Computed values

crystal; symmetry; system; theory; remark; result; experimental value
Mo7Ni3; C2/m; on the lattice of Fe7Ni3; hybrid DFT (HSE06); -; calculated energy band gap 0.00 eV; -
GaAlSTeSe; P1; -1% biaxial strain in the (100) plane; DFT (r2SCAN); -; electron effective mass 0.33 m_0; -
Zr₄GeCdC₂; P-6m2; -; RPA@r2SCAN; -; enthalpy of formation -0.76 eV atom⁻¹; -
wurtzite GeC; P6₃mc; -; LDA (VWN); -; calculated minimum direct energy gap 2.902 eV; -
δ-WC; -; -; DFT (PBEsol); -; compression modulus 409 GPa; bulk modulus 439 GPa (hexagonal)
AlGa₅B₂N₈; P3m1; external pressure of 6 GPa; HSE06+BSE; -; real part of the complex refractive index at 589 nm with excitonic effects 2.318; -
Ti₆P₃Se₄S₂; C2/m; keeping the Hf₆P₃Se₄S₂ lattice; r2SCAN+D3(BJ); -; density of states within about 0.4 eV of the Fermi energy 0.477 states/eV per atom; -
Cd₃MgSe₃Te; Pmm2; -; DFT (r2SCAN); -; atomic volume 23.8 A^3/atom; -
GaTlCr₄; P4/nmm; -; PET-OMat-S (machine-learned potential); doubtful: it relaxed to a cell whose proportions differ from the given one's by over 8%; "Hill shear modulus 53.73 GPa; polycrystalline Young's modulus (Hill) 118.3 GPa; stiffness matrix element C11 132.3 GPa; stiffness matrix element C12 -1.67 GPa; stiffness matrix element C13 30.01 GPa; stiffness matrix element C33 69.25 GPa"; -
Ga₂In₂STe₃; P3m1; -; HSE06+D3(BJ); doubtful: it includes the strain energy of another functional's geometry; enthalpy of formation -0.43 eV atom⁻¹; -
Sn₃Fe₃Mn₂; Pmmm; -; DFT (r2SCAN); -; calculated energy band gap 0.00 eV; -
GaAgAu₄; Cmmm; -; DFT (PBEsol); -; atomic volume 16.8 A^3/atom; -
PbAs₂S₄; R-3m; -; rev-vdW-DF2; -; atomic volume 21.9 A^3/atom; PbAs2S4 (Pnma): volume 23.16 Å³/atom (diffraction)
IrCoRhV; Pmmm; -; MACE-MPA-0 (machine-learned potential); -; enthalpy of formation -0.34 eV atom⁻¹; -
Zn₂HgCdTe₄; Pm; -; hybrid DFT (HSE06); -; "smallest first-neighbour distance of tellurium 2.664 Å; longest center-to-vertex distance in the Te coordination polyhedron 2.831 Å"; -
RhBaO₆Br; P312; keeping the BaRhO₆I lattice; MACE-MPA-0 (machine-learned potential); -; compression modulus 60 GPa; -
ZrTe5; Cmcm; +0.75% shear strain between [001] and [010]; rev-vdW-DF2; -; "energy difference ΔE with respect to the unstrained lattice 0.010 meV atom⁻¹; τ_shear 0.012 GPa"; -
VNaCs₂ClF₅; I4mm; in the ferromagnetic phase; HSEsol; -; net magnetic moment μ 0.20 μB/atom; -
Mg₃PN₃; P6₃/mmc; external pressure of 6 GPa; r2SCAN-L; -; atomic volume 12.3 A^3/atom; -
Ti3HfCN3; P4/mmm; +1.5% uniaxial strain along [110]; OFR2; -; density of states within about 0.2 eV of the Fermi energy 0.394 states/eV per atom; -
B₄Al₃NAs₆; R3m; -; DFT (r2SCAN); -; atomic volume 16.5 A^3/atom; -
Fe2CoNi9; P4/mmm; -; EAM (force field); -; atomic volume 11.0 A^3/atom; -
BSiSbN4; R3; -; DD-RSH-CAM; -; calculated minimum direct energy gap 5.294 eV; -
Ti2RhNiAg2Al2; Fmm2; -; DFT (r2SCAN); -; atomic volume 15.1 A^3/atom; -
BaNiGe3; I4mm; -; DFT (PBEsol); -; enthalpy of formation -0.52 eV atom⁻¹; -
Zn2Si2As3Sb; C2; -; DFT-LDA; -; enthalpy of formation -0.05 eV atom⁻¹; -
Al₂AgCuTe₄; P1; -; DFT (r2SCAN); -; "density ρ 5.236 g/cm³; mean nearest-neighbour (NN) spacing 2.592 Å; unit cell dimension a 7.530 Å; b 7.537 Å; lattice parameter c 8.726 Å"; -
PtReS₃Se; P3m1; keeping the TaPtS₃Se lattice; rVV10; -; "stiffness matrix element C13 15.24 GPa; stiffness matrix element C33 22.56 GPa; stiffness matrix element C44 10.86 GPa; largest on-site spin moment 0.673 μ_B; ν_VRH 0.316"; -
Mg₃SSe₂; P3m1; -; hybrid DFT (HSE06); -; "calculated minimum direct energy gap 3.750 eV; hole conductivity effective mass (directional harmonic mean) 0.795 m_0"; -
Ba2ZnMoO6; Fm-3m; -; sX-LDA; -; "E_onset (α = 10 μm⁻¹) 3.801 eV; reflectance (589 nm) 16.26 %; n at 589 nm 2.351; optical constant k at λ = 589 nm 0.000; n at 193 nm 1.995; optical constant k at λ = 193 nm 0.280"; -
Co7In; Fm-3m; -; PBEsol+SOC; -; net magnetic moment μ 1.35 μB/atom; -
RhAgRb₂F₆; Fm-3m; -; hybrid DFT (HSE06); doubtful; hole conductivity effective mass (directional harmonic mean) 6.069 m_0; -